Simulation summary

PET-MAD-S 1.6 (machine-learned potential) predicts that monoclinic WMo$_2$N$_3$ [Cm, monoclinic] has an isotropic shear modulus μ (Hill approximation) of 170.0 GPa, a polycrystalline Young's modulus (Hill) of 431.6 GPa, an energy difference ΔE with respect to the C2/m arrangement having 33% dissimilar-atom pairs of 1.593 meV atom⁻¹, a Poisson's ratio (Voigt–Reuss–Hill average) of 0.269, a polycrystalline longitudinal sound velocity of 6.820 km/s and a transverse sound velocity v$_t$ of the polycrystalline aggregate of 3.832 km/s. When SiO2 (amorphous) is measured, the electron mass is 0.5 m_e (film, tunnelling effective mass, thermally grown thin oxide, Fowler-Nordheim tunnelling). r2SCAN predicts that SiO2 [P6222] has an average electron effective mass of 0.52 m0. Experiment gives InSb (F-43m) a bulk modulus of 46.9 GPa (298 K, adiabatic). PBE+D4 predicts that wurtzite InSb (started as Cmc21) has a bulk modulus K of 42 GPa. Experiment gives AgInS2 (I-42d) a = 5.828, c = 11.19 Å (chalcopyrite, L.T., 298 K) and a density of 5 g/cm³ (chalcopyrite, low-temperature form). PBEsol predicts that chalcopyrite AgInS$_2$ [I-42d, tetragonal] has a lattice parameter a of 5.801 angstrom, a c-axis length of 11.34 angstrom, a density of 4.992 g/cc, a ⟨d$_{NN}$⟩ of 2.486 angstrom and a closest interatomic contact involving silver of 2.508 angstrom. PBEsol predicts that CaCoO2 [P4/mmm] (-2% uniaxial strain along [100]) has a V/N of 11.2 A^3/atom. LAK gives tetragonal ordered Hf$_{0.5}$Ti$_{0.5}$N [P4/mmm, tetragonal] an electronic density of states near the Fermi level (within about 0.2 eV) of 0.422 states/eV per atom and an average electron speed at the Fermi level of 7.199 10⁵ m/s. MACE-MPA-0+D3(BJ) (machine-learned potential) predicts that T2-MgAl$_2$C$_2$ [P-3m1, trigonal] (+2.4% biaxial strain in the (0001) plane) has an E$_{strained}$ − E$_{unstrained}$ of 15.73 meV atom⁻¹ and a mean in-plane stress (negative in compression) of 8.844 GPa. PBEsol predicts that monoclinic SnSi$_2$O$_6$ [C2, monoclinic] (+1.5% uniaxial strain along [100]) has a V/N of 14.2 A^3/atom. MACE-MPA-0 (machine-learned potential) predicts that monoclinic NbMoTiVO$_8$ [Cm, monoclinic] has an isotropic shear modulus μ (Hill approximation) of 40.88 GPa and a polycrystalline Young's modulus (Hill) of 112.0 GPa. As measured, SrRuO3 (Pnma) has a band gap of 0 eV (a metal, no gap). HSE06+D3(BJ)-ATM gives cubic SrRuO$_3$ [Pm-3m, cubic] a computed band gap E$_g$ of 0.00 eV. PBE+D3(BJ) predicts that trigonal TiSnS$_4$ [P3m1, trigonal] (-1.5% uniaxial strain along [11-20]) (remark: doubtful: the gap is so narrow that the bands may be inverted) has an average electron effective mass of 0.71 m0. In experiments on In0.5Al0.5P (alloy, F-43m), the smallest direct gap is 2.61 eV (film, 6e+17 carriers per cm³, p-type cladding layer in laser structure, photoreflectance). GW (G₀W₀@PBEsol) predicts that CuPt-ordered In$_{0.5}$Al$_{0.5}$P [R3m, rhombohedral] has a computed minimum direct band gap of 2.336 eV. PBE+D3 predicts that cubic Na$_6$CdBr$_8$ [Fm-3m, cubic] (on the lattice of Na6CdCl8) has an average electron effective mass of 0.39 m0. LDA gives monoclinic SnMgSiGeN$_4$ [Cm, monoclinic] (remark: doubtful) a direction-averaged hole mass m$_h$ (harmonic mean) of 0.622 m0. PBE gives rhombohedral Mn$_2$Fe$_5$ [R-3m, rhombohedral] (remark: doubtful) a lattice parameter a of 2.447 angstrom, a c-axis length of 42.02 angstrom, a density of 8.895 g/cc, a ⟨d$_{NN}$⟩ of 2.438 angstrom, a d$_{min}$(Fe–first shell) of 2.434 angstrom and a longest center-to-vertex distance in the Fe coordination polyhedron of 2.451 angstrom. PET-MAD-S 1.6 (machine-learned potential) predicts that hexagonal ZnS [P6$_3$mc, hexagonal] (+0.8% biaxial strain in the (0001) plane) has an E$_{strained}$ − E$_{unstrained}$ of 1.189 meV atom⁻¹ and a mean in-plane stress (negative in compression) of 1.206 GPa. EAM (force field) gives tetragonal CoAgCu$_3$ [I4mm, tetragonal] (remark: without LO-TO splitting) an ω$_{max}$(Γ) of 260 1/cm. LAK predicts that BaCaFe2O6 [P4/mmm] has a computed band gap E$_g$ of 0.00 eV. SevenNet-l3i5 (machine-learned potential) predicts that monoclinic ScGa$_2$AlO$_6$ [Cm, monoclinic] has an isotropic shear modulus μ (Hill approximation) of 69.87 GPa, a polycrystalline Young's modulus (Hill) of 181.4 GPa, a Poisson's ratio (Voigt–Reuss–Hill average) of 0.298, a polycrystalline longitudinal sound velocity of 7.326 km/s, a transverse sound velocity v$_t$ of the polycrystalline aggregate of 3.930 km/s and a Debye temperature from elastic constants of 582.6 K. GW (G₀W₀@PBE) predicts that trigonal ordered Na$_{0.75}$Li$_{0.25}$S [P-3m1, trigonal] (-2.4% biaxial strain in the (0001) plane) has a computed minimum direct band gap of 2.728 eV. MS2 gives tetragonal Ca$_6$CAs$_2$Te [P4/mmm, tetragonal] (remark: doubtful: the gap is so narrow that the bands may be crossed or inverted) a computed minimum direct band gap of 0.043 eV. r2SCAN gives cubic LiBaLaTeO$_6$ [F-43m, cubic] (at 16 GPa) (remark: doubtful) an average electron effective mass of 2.68 m0. PBE gives monoclinic Ta$_7$WC$_6$Si$_2$ [Cm, monoclinic] (-1.6% uniaxial strain along [001]) an electronic density of states near the Fermi level (within about 0.4 eV) of 0.379 states/eV per atom, an E$_{strained}$ − E$_{unstrained}$ of 2.357 meV atom⁻¹ and a uniaxial stress σ (positive in tension) of -3.736 GPa. PBE+D3(BJ) gives tetragonal Pb$_4$C$_3$Ge [P-4m2, tetragonal] a ΔH$_f$ of 1.31 eV/atom. LDA predicts that rhombohedral Li$_2$TaNbO$_6$ [R3, rhombohedral] (-2.25% uniaxial strain along [0001]) has a computed minimum direct band gap of 3.570 eV. MACE-MPA-0 (machine-learned potential) gives tetragonal HfTiNb$_2$O$_8$ [I-42m, tetragonal] an elastic constant C$_{11}$ of 362.6 GPa, an elastic constant C$_{12}$ of 157.8 GPa, an elastic constant C$_{13}$ of 118.7 GPa, an elastic constant C$_{33}$ of 271.2 GPa and an elastic constant C$_{44}$ of -80.48 GPa. PBEsol gives orthorhombic CoAgCu$_2$ [Pmm2, orthorhombic] a ΔH$_f$ of 0.27 eV/atom. GLLB-SC gives orthorhombic ordered Ge$_{0.5}$Si$_{0.5}$O$_2$ [Cmmm, orthorhombic] (-1.5% biaxial strain in the (001) plane) a computed band gap E$_g$ of 5.62 eV. r2SCAN+D3(BJ) gives CaCO3 [Pnma] (-1.6% biaxial strain in the (001) plane) a computed band gap E$_g$ of 5.37 eV. PBE gives hexagonal MgBi [P-6m2, hexagonal] a computed band gap E$_g$ of 0.00 eV. r2SCAN gives SrCo3Sn4O12 [Im-3] a net spin moment of 0.15 μ_B/atom. When TaC (Fm-3m) is measured, the volume is 11.04 Å³/atom (diffraction). PBEsol predicts that rock-salt TaC has a V/N of 11.0 A^3/atom.